cubic FeZn (#221) by GW (G₀W₀@PBEsol) → computed band gap 0.00 eV
orthorhombic Y$_{2}$Au$_{2}$Ga (#65) by DFT-HSE06 → energy of formation -0.80 eV/atom
hexagonal NaLiS$_{2}$ (#187) by DFT-PBEsol (remark: doubtful: the gap is so narrow that the bands may be inverted) → hole mass (harmonic mean over directions) 0.848 m_e
trigonal Al$_{2}$BAs$_{3}$ (#156) by PET-OMat-S (machine-learned potential) → mean lattice thermal conductivity at 300 K 28.64 W/(m K), lattice thermal conductivity across the c axis at 300 K 30.34 W/(m K), lattice thermal conductivity along the c axis at 300 K 25.26 W/(m K), mean lattice thermal conductivity at 300 K with a single isotope of each element 28.78 W/(m K)
Ti4TaWAl6 (C2/m) by PET-OMat-S (machine-learned potential) (remark: without LO-TO splitting) → top optical phonon 328 cm-1
monoclinic ZrTaWMo (#6) by PET-OMat-S (machine-learned potential) → bulk modulus 180 GPa
tetragonal B$_{7}$NAs$_{6}$ (#119) by PET-OMat-S (machine-learned potential) → lowest optical phonon at the zone centre (negative if imaginary) -381.9 cm⁻¹
tetragonal LaIrSiO (#129) by LAK (remark: doubtful: the gap is so narrow that the bands may be crossed or inverted) → computed smallest direct gap 0.481 eV
monoclinic Lu$_{4}$S$_{2}$TeSeH$_{4}$ (#12) by DFT-PBEsol → static permittivity 16.9
CoPdNi4 (Cmmm), +0.75% biaxial strain in the (001) plane by DFT-HSE06 (remark: doubtful: the cell isn't fully relaxed) → volume 12.4 Å³/atom
tetragonal SrCaS$_{6}$ (#81) by r²SCAN+D3(BJ) → static permittivity 15.2
WFe2Ni (P4/mmm) by PBEsol+DMFT → largest lasting moment of a d shell in the paramagnet 0.638 μB, largest instantaneous moment of a d shell 1.883 μB, mass enhancement of the quasiparticles 1.863
ScPt2Cd (I-4m2) by r²SCAN+D3(BJ)-ATM+SOC → volume 16.8 Å³/atom
orthorhombic Cd$_{3}$MgSeTe$_{3}$ (#25) by DFT-PBEsol → mean electron mass 0.09 m_e
AsVO4 (I41/amd) by DFT-r2SCAN → hole mass (harmonic mean over directions) 0.522 m_e
rhombohedral CoCuAl$_{4}$ (#166) by DFT-HSE06 → density of states within about 0.2 eV of the Fermi level 0.368 states/eV per atom, shear modulus (Hill average) 47.52 GPa, Young's modulus (Hill average) 124.2 GPa, elastic constant C11 176.9 GPa, elastic constant C12 61.59 GPa, elastic constant C13 79.62 GPa
Cs2CaCl4 (I4/mmm) by vdW-DF3-opt2 → energy of formation -2.43 eV/atom
PtRuLa2Si6 (Amm2) by DFT (LDA) → density of states within about 0.4 eV of the Fermi level 0.329 states/eV per atom
orthorhombic Rh$_{3}$AsP (#24) by DFT-r2SCAN → lattice constant a 4.815 Å, lattice constant b 4.822 Å, lattice constant c 12.60 Å, density 9.414 g/cm³, mean distance to the nearest neighbour 2.349 Å, shortest distance from P to its first shell of neighbours 2.301 Å
orthorhombic MgMnPt$_{2}$ (#47), uniaxial strain ε = +1.5% along [110] by AM05 → density of states within about 0.4 eV of the Fermi level 0.361 states/eV per atom, largest spin moment on one atom 3.822 μB
cubic Rb$_{2}$NaCaF$_{6}$ (#225) by AM05 (remark: doubtful: a missing or small moment may come from starting with too little spin, or none) → density of states within about 0.2 eV of the Fermi level 2.110 states/eV per atom
tetragonal Ca$_{2}$IrAgN (#123) by LAK → density of states within about 0.4 eV of the Fermi level 0.362 states/eV per atom
InAlPSb (Pmm2), at 2 GPa by DFT-r2SCAN → lattice constant a 4.170 Å, lattice constant b 4.244 Å, lattice constant c 5.977 Å, density 4.624 g/cm³, mean distance to the nearest neighbour 2.503 Å, shortest distance from Al to its first shell of neighbours 2.416 Å
cubic Nb$_{4}$Rh$_{4}$Sn$_{3}$Sb (#215) by DFT-PBEsol → bulk modulus 173 GPa
wurtzite cadmium telluride (#186), ε$_{biax}$ = -0.75% in the (11-20) plane by DFT-PBEsol → volume 34.1 Å³/atom; vs experimental value: unstrained CdTe (F-43m): volume 34.01 Å³/atom (diffraction)
sulvanite-type Cu3VTe4 (P-43m) by PBEsol+DMFT → largest lasting moment of a d shell in the paramagnet 0.032 μB, largest instantaneous moment of a d shell 1.890 μB
orthorhombic NbW$_{2}$Mo$_{9}$ (#71), ε$_{biax}$ = -1.5% in the (010) plane by PET-OMat-S (machine-learned potential) (remark: without LO-TO splitting) → top optical phonon 267 cm-1
pyrochlore scandium disilicate (#227), ε$_{biax}$ = -3% in the (111) plane by DFT-HSE06 → computed band gap 5.48 eV
monoclinic Cu$_{2}$Ga$_{2}$TeS$_{3}$ (#5) by HSE12s → bulk modulus 68 GPa
cubic Ta$_{2}$MnRu (#225) by DFT-HSE06 → bulk modulus 269 GPa
monoclinic CaPb$_{2}$TeO$_{6}$ (#12) by DD-r²SCANH → computed band gap 4.44 eV
orthorhombic RbBeBr$_{3}$ (#36) by DFT (LDA) → computed band gap 3.86 eV